Crystal	Space group	Case	Method	Remark	Result	experiment
cubic IrLaSi	P2₁3, no. 198	-	r2SCAN meta-GGA	-	lattice parameter a 6.412 Å	a = 6.377 Å (cubic IrLaSi type, X-ray powder diffraction)
single N-for-O substitution in amorphous-phase InGaZnO₄	-	at an O site originally bonded to In at 2.06 Å, Zn at 2.16 Å, In at 2.21 Å, In at 2.24 Å, Fermi level at the conduction band minimum, against ½N2 and ½O2	DD-PBE0	a learned potential made the glass; not checked against measurements, and a related check on crystals missed; one site in one model; includes a lasting rearrangement of the glass	formation energy in charge state -1 3.37 eV	-